Simulation summary

Crystal; Symmetry; System; Functional; Remark; Result; measured
Hf4C3N; R-3m; neutral point defect V_N, 32-atom supercell; r²SCAN+SOC; -; density of states within about 0.4 eV of the Fermi level 0.167 states/eV per atom; -
LiCuGa2Se4; I-4; point defect Ge_Ga (site 2 of 2), 1-in-8 replacement; DFT-PBEsol; -; "calculated widest gap near the Fermi level 0.384 eV; calculated gap between filled and empty levels 0.000 eV"; -
Ag; Fm-3m; (001) surface, 10.1 Å film; DFT-PBE; -; calculated band gap 0.00 eV; bulk Ag (Fm-3m): band gap = 0 eV (a metal, no gap)
CsAlS2; C2/c; -; DFT-PBEsol; -; bulk modulus 17 GPa; -
tantalum monophosphide; I41md; (110) face, 5.9 Å thick layer; DFT-PBEsol; -; "mean distance to the nearest neighbour 2.457 Å; distance between the film's outermost nuclei 4.865 Å; shortest distance between two atoms 2.354 Å"; -
WSSe; Cm; 2D form, 1-layer; DFT (LDA); doubtful; ionization energy 5.89 eV; -
VTaC2; P4/mmm; (110) face, 4.4 Å thick layer; PET-OMat-S (machine-learned potential); -; surface energy 1.37 J/m²; -
tungsten(IV) selenide; -; point defect Mo_W in a sheet, 1-in-12 replacement; DFT-HSE06; -; "calculated widest gap near the Fermi level 2.180 eV; calculated gap between filled and empty levels 2.180 eV"; -
Li3PS2Se2; P-421m; (100) surface, 15.4 Å film; DFT-PBE; -; calculated smallest direct gap 1.894 eV; -
Mo3Fe3Ge2; Pmmm; -; DFT-PBE; -; "density of states within about 0.4 eV of the Fermi level 0.878 states/eV per atom; spin polarisation near the Fermi level -23.35 %; largest spin moment on one atom 2.334 μB"; -
BaRh2AsP; I4mm; (100) face, 7.9 Å thick layer; PW91; doubtful: it includes the strain energy of another functional's geometry; surface energy 0.89 J/m²; -
SnGeSe4; P2/m; +1.5% (100) biaxial strain ({0001} of the parent hexagonal lattice); DFT (LDA); -; density of states within about 0.4 eV of the Fermi level 0.309 states/eV per atom; -
AuCuSn2; P-3m1; (10-10) face, 7.3 Å thick layer; WC; -; surface energy 0.99 J/m²; -
BaSeS; Cc; (010) face, 7.2 Å thick layer; PBE+D3; doubtful: it includes the strain energy of another functional's geometry; surface energy 0.67 J/m²; -
Al6As2PSb3; P31m; -; DFT-PBE; -; "shear modulus (Hill average) 33.12 GPa; Young's modulus (Hill average) 83.42 GPa; highest zone-centre vibration of the computed cell 389.2 cm⁻¹; energy of mixing from Al2AsSb and Al2PSb in the P3m1 structure -1.120 meV/atom"; -
lithium selenoindate; Pna21; (010) face, 4.3 Å thick layer; DFT-PBE; -; calculated smallest direct gap 2.248 eV; bulk LiInSe2 (Pna21): band gap = 2.83 eV (300 K, UV-vis-NIR transmission)
α-mercury diiodide; P42/nmc; 2D form, 3 monolayers; DFT (LDA); -; electron affinity 4.58 eV; -
iridium; -; neutral point defect Ir_i, relative to the pure elements, supercell of 27 atoms; MEAM (force field); -; formation energy 18.35 eV; -
Sb4Se3S3; -; 2D form; SCAN; -; ionization energy 5.46 eV; -
mercury(II) sulfide; P63mc; -; PET-OMAD-S (machine-learned potential); -; formation energy -0.19 eV per atom; HgS (cinnabar, P3121): formation enthalpy = -13.9 kcal/mol (red form)
FePt2Ni; P4/mmm; neutral point defect V_Pt, 32-atom supercell; DFT-PBEsol; -; "density of states within about 0.4 eV of the Fermi level 0.912 states/eV per atom; spin polarisation near the Fermi level -41.17 %; net spin moment of the cell 37.19 μB; largest spin moment on one atom 3.168 μB"; -
YPbPS; P4/mmm; (110) surface, 5.7 Å film; PET-OMAD-S (machine-learned potential); -; surface energy 0.46 J/m²; -
TiSSe; -; 2D form; DFT-PBEsol; -; work function 5.51 eV; -
fcc elemental ruthenium; -; (111) face, 13.2 Å thick layer; DFT-PBE; -; work function 4.97 eV; Ru (hexagonal close packed, P63/mmc): work function = 4.71 eV
Li2Mg; Cmcm; (100) face, 12.2 Å thick layer; DFT-PBEsol; doubtful: it includes the strain energy of another functional's geometry; surface energy 0.64 J/m²; -
sodium iron arsenide; P4/nmm; (100) face, 5.8 Å thick layer; DFT-PBEsol; doubtful; surface energy 1.10 J/m²; -
InGaO2; -; point defect Cd_In in a sheet, 25% Cd doping; DFT-PBEsol; doubtful; "net spin moment of the cell 0.126 μB; largest spin moment on one atom 0.029 μB"; -
BiSb3S2Te4; Cm; neutral point defect V_Te (site 4 of 4), relative to the pure elements, supercell of 30 atoms; PBE+D3(BJ); -; formation energy 1.64 eV; -
Ga4AlAs5; Cm; (010) face, 6.0 Å thick layer; DFT-PBEsol; -; ionization energy 5.06 eV; -
tetrapalladium sulfide; P-421c; -; DFT-r2SCAN; doubtful: it includes the strain energy of another functional's geometry; formation energy -0.23 eV per atom; formation enthalpy = -67 kJ/mol, or -0.139 eV/atom (298 K)
germanium(II) sulfide; -; neutral point defect V_Ge in a sheet, 32-atom supercell; HSE03; -; "calculated widest gap near the Fermi level 1.709 eV; calculated gap between filled and empty levels 0.586 eV"; -
In3P2As; P3m1; neutral point defect In_P (site 2 of 4), relative to the pure elements, supercell of 36 atoms; PBE+D3(BJ); doubtful: it includes the strain energy of another functional's geometry; formation energy 2.67 eV; -